{"compound": "Y3ScO6", "space_group": "R-3, no. 148", "method": "DFT (r2SCAN)", "volume [Å³ per atom]": 14.1}
{"compound": "CaAu4Sb2", "space_group": "R-3m, no. 166", "method": "DFT (PBEsol)", "volume [Å³ per atom]": 21.5}
{"compound": "VCu7", "space_group": "Fm-3m, no. 225", "method": "optB86b-vdW", "remark": "doubtful: it includes the strain energy of another functional's geometry", "formation energy [eV per atom]": 0.15}
{"compound": "Ti5Rh3", "space_group": "Im-3m, no. 229", "method": "hybrid DFT (HSE06)", "computed band gap [eV]": 0.00}
{"compound": "ZrTe5", "space_group": "Cmcm, no. 63", "system": "under biaxial strain of -3% in the (001) plane", "method": "r2SCAN+D3(BJ)", "longest distance from Te to its first shell of neighbours [Å]": 3.582, "strain normal to the (001) plane [%]": 1.458}
{"compound": "MgLa2HfO6", "space_group": "R-3, no. 148", "method": "DFT (r2SCAN)", "remark": "doubtful: two programs disagree under PBEsol", "electron effective mass [electron masses]": 2.44}
{"compound": "Ga3BN2P2", "space_group": "P3m1, no. 156", "method": "vdW-DF2", "density of states within about 0.2 eV of the Fermi level [states/eV per atom]": 0.061}
{"compound": "PdPt4Ni3", "space_group": "I4/mmm, no. 139", "method": "EAM (force field)", "elastic constant C44 [GPa]": 87.50, "Poisson's ratio (Hill average)": 0.379, "longitudinal speed of sound in a polycrystal [km/s]": 4.316, "transverse speed of sound in a polycrystal [km/s]": 1.908, "elastic Debye temperature [K]": 271.2}
{"compound": "CuSn2Sb3", "space_group": "Cm, no. 8", "method": "SCAN+rVV10", "density of states within about 0.4 eV of the Fermi level [states/eV per atom]": 0.228}
{"compound": "BaMoS3", "space_group": "Pm-3m", "method": "DFT (PBEsol)", "volume [Å³ per atom]": 21.4}
{"compound": "CuInS2", "space_group": "Fdd2, no. 43", "system": "I-42d-ordered", "method": "DFT (PBEsol)", "remark": "doubtful: it relaxed to a cell whose proportions differ from the given one's by over 8%", "volume [Å³ per atom]": 20.8, "experiment": "CuInS2 (I-42d): volume = 21.22 Å³/atom (diffraction)"}
{"compound": "MgSbTe2Cl", "space_group": "C2/m", "method": "DFT (PBEsol)", "volume [Å³ per atom]": 29.7}